Calculated properties

formula, space group, system, functional, result, lab value
Hf2SnSiO8, I-4m2, -, PBE, hole mass (harmonic mean over directions) 3.618 m_e; shear modulus (Hill average) 61.32 GPa; Young's modulus (Hill average) 166.6 GPa; highest zone-centre vibration of the computed cell 914.7 cm⁻¹; energy of mixing from HfSiO4 and HfSnO4 in the I41/amd structure 33.71 meV/atom; Poisson's ratio (Hill average) 0.359, -
Ag2Bi2CsK3, Pm, -, PBE, density 4.647 g/cm³; mean distance to the nearest neighbour 3.283 Å; lattice constant a 6.759 Å; lattice constant b 6.622 Å; lattice constant c 7.309 Å; β of the conventional cell 105.1 °, -
NiPdSi2, P2_1/m, "(0 1 0)-oriented surface, 6.8 Å film", PBE, mean distance to the nearest neighbour 2.291 Å; distance between the film's outermost nuclei 4.981 Å; shortest distance between two atoms 2.215 Å, -
Ti2CrN3, P-3m1, "Sn substituting for Cr, 1 in 4", PBEsol, substitution energy 3.71 eV, -
AlNi, C2/m, "(1 0 0)-oriented surface, 10.7 Å film", PBEsol, density of states within about 0.2 eV of the Fermi level 0.588 states/eV per atom, -
TaNbTc2, Fm-3m, -, PBE, mean Fermi velocity 5.111 10⁵ m/s, -
In3P2As, Imm2, "(100) surface, 4.2 Å film", PBE0, electron affinity 2.99 eV, -
Fe3Ni2, I4/mmm, -, PBEsol, density of states within about 0.2 eV of the Fermi level 0.660 states/eV per atom; spin polarisation near the Fermi level -34.91 %; largest spin moment on one atom 2.632 μB, "Fe0.6Ni0.4 (alloy, Fm-3m): ordered moment = 2.44 μB (polycrystal, for Fe, 298 K, disordered, neutron scattering)"
GeLaO5Y, Pc, "neutral Ge vacancy (V_Ge) (site 1 of 2), 32-atom cell, from the pure elements", PBE, defect formation energy 8.76 eV, -
orthorhombic Sb2Se3, Pnma, "sheet, 2 layers", rev-vdW-DF2, ionization energy 5.21 eV, "Sb2Se3 (orthorhombic, Pbnm setting, Pnma): ionisation energy = 5.13 eV ((100) face, XPS valence band edge and secondary electron cut-off)"
CoH3Zr, Cmcm, -, PBEsol, energy of formation -0.51 eV/atom, -
B8CrMn, C2/m, "(1 0 0)-oriented surface, 10.8 Å film", r2SCAN+rVV10, work function 5.40 eV, -